First-principles data

rock-salt sodium chloride (space group Fm-3m) / HSEsol / unit cell dimension a 5.584 Å [experiment: a = 5.64 Å (cubic)]
orthorhombic YFeO3 (space group Pnma) / PBE+D3 / unit cell dimension a 5.629 Å / b-axis lattice constant 7.585 Å / lattice constant c 5.252 Å [experiment: a = 5.591, b = 7.605, c = 5.283 Å (orthorhombic perovskite, 300 K, Pnma setting, powder XRD, on the paper's own axes)]
β-pyrochlore RbOs$_{2}$O$_{6}$ / BLYP / unit cell dimension a 10.309 Å [experiment: a = 10.108 Å (2 K, diffraction)]
SrHI$_{3}$O$_{9}$ (space group P2$_{1}$/c) / AM05 / unit cell dimension a 7.073 Å / b-axis lattice constant 16.315 Å / lattice constant c 7.400 Å / unit-cell angle β 92.70 °
terbium tetraboride (space group P4/mbm) / B3LYP / unit cell dimension a 7.127 Å / lattice constant c 4.052 Å [experiment: a = 7.119, c = 4.029 Å (295 K, synchrotron powder XRD)]
A15 V3Ga (space group Pm-3n) / HSE06 / unit cell dimension a 4.895 Å [experiment: a = 4.818 Å]
BaTe$_{4}$O$_{9}$ (space group C2/c) / PBE+D3 / unit cell dimension a 19.705 Å / b-axis lattice constant 4.474 Å / lattice constant c 23.131 Å / unit-cell angle β 111.95 °
osmium tetroxide (space group C2/c) / LDA / unit cell dimension a 8.983 Å / b-axis lattice constant 4.267 Å / lattice constant c 8.145 Å / unit-cell angle β 116.47 °
cubic indium phosphide (space group F-43m) / r²SCAN / unit cell dimension a 5.906 Å [experiment: a = 5.869 Å (zincblende, table headed low temperature)]
hexagonal close-packed magnesium / PBE0 / unit cell dimension a 3.197 Å / lattice constant c 5.130 Å [experiment: a = 3.21, c = 5.21 Å (hcp, 298 K)]
CsTa₃O₆(SeO₃)₂ (space group P-3m1, no. 164) / vdW-DF3-opt2 / unit cell dimension a 5.573 Å / lattice constant c 10.429 Å [experiment: a = 5.515, c = 10.571 Å (293 K, diffraction)]
cubic potassium cobalt fluoride / vdW-DF2 / unit cell dimension a 4.155 Å [experiment: a = 4.071 Å (cubic perovskite, X-ray diffraction)]
rock-salt magnesium oxide / PBE+D3 / unit cell dimension a 4.208 Å [experiment: a = 4.216 Å (rock salt, powder, 298 K, X-ray diffraction)]
α-quartz-type GaAsO4 (space group P3121) / HSE06 / unit cell dimension a 5.088 Å / lattice constant c 11.495 Å [experiment: a = 4.986, c = 11.375 Å (173 K, diffraction)]
CsErZnSe$_{3}$ (space group Cmcm) / optB86b-vdW / unit cell dimension a 4.103 Å / b-axis lattice constant 15.765 Å / lattice constant c 10.796 Å [experiment: a = 4.117, b = 15.816, c = 10.857 Å (153 K, diffraction, on the paper's own axes)]
Sc$_{5}$Pb$_{3}$ (space group P6$_{3}$/mcm) / r2SCAN+D4 / unit cell dimension a 8.485 Å / lattice constant c 6.162 Å [experiment: a = 8.467, c = 6.158 Å (diffraction)]
perovskite rubidium cobalt fluoride / r2SCAN+D4 / unit cell dimension a 4.103 Å [experiment: a = 4.127 Å (cubic perovskite)]
BeAlSiO$_{4}$(OH) (space group P2$_{1}$/c) / r2SCAN+D4 / unit cell dimension a 4.620 Å / b-axis lattice constant 14.279 Å / lattice constant c 4.766 Å / unit-cell angle β 100.22 ° [experiment: c = 4.633 Å (euclase, monoclinic, single crystal, 300 K, P21/a setting, single-crystal XRD, on the paper's own axes)]
ErPdBi (space group F-43m) / PBE+D3 / unit cell dimension a 6.603 Å [experiment: a = 6.595 Å (300 K, powder X-ray diffraction)]
B11 TiAu (space group P4/nmm) / rVV10 / unit cell dimension a 3.364 Å / lattice constant c 6.180 Å [experiment: a = 3.33 Å (TiCu type (B11), room-temperature phase)]
L12 trinickel aluminide / GGA-PBEsol / unit cell dimension a 3.519 Å [experiment: a = 3.577 Å (L1_2, powder, 298 K, annealed, X-ray diffraction)]
L21 Co$_{2}$TiGa / B3LYP / unit cell dimension a 5.925 Å [experiment: a = 5.85 Å (Heusler)]
D023 zirconium trialuminide (space group I4/mmm) / GGA-PBEsol / unit cell dimension a 3.985 Å / lattice constant c 17.180 Å [experiment: a = 4.014, c = 17.315 Å (powder X-ray diffraction)]
Bi2WO6 (space group Pca21) / AM05 / unit cell dimension a 5.486 Å / b-axis lattice constant 16.656 Å / lattice constant c 5.513 Å [experiment: a = 5.437, b = 16.43, c = 5.458 Å (diffraction, on the paper's own axes)]